Calculated properties

Formula  Symmetry  Functional  Formation enthalpy [eV atom⁻¹]  lab value
kesterite-type SnZnCu2S4  -  r2SCAN+rVV10  -0.57  formation enthalpy -468 kJ/mol (at 298 K, by reaction calorimetry from simple sulphides)
C15 Mo2Hf  -  HSE06+D3  -0.13  formation enthalpy -19.2 kJ/mol (powder, high-temperature direct synthesis calorimetry)
Fe2BaSe3  Pnma, no. 62  PBE0  -1.18  -
pyrite-type PtSb2  Pa-3, no. 205  DFT (PBE)  -0.47  formation enthalpy -159.6 kJ/mol, or -0.5514 eV/atom (powder, high-temperature direct synthesis calorimetry)
Ba5B3O9F  Pnma, no. 62  DFT-LDA  -3.20  -
alpha-WC  -  PET-OMATPES (a learned potential that was trained on r2SCAN), at its own relaxed structure and not DFT's  -0.17  formation enthalpy -41 kJ/mol (298 K)
Li2SiO3  Cmc21, no. 36  HSE06+D3  -2.72  formation enthalpy -1648.1 kJ/mol, or -2.8469 eV/atom (298 K)
Ta2Tl4S11  P-1, no. 2  r2SCAN+rVV10  -0.67  -